Task: estimate the HSE06 result for calcite-type indium(III) borate (R-3c).
Answer: computed least direct gap 5.19 eV and computed band gap with spin-orbit coupling 4.70 eV
In the lab, it shows a band gap of 5.4 eV (powder).

Q: What does HSE06 give for Li4GdBiO6 (C2)?
A: The computed least direct gap is 3.45 eV and the computed band gap with spin-orbit coupling is 3.29 eV.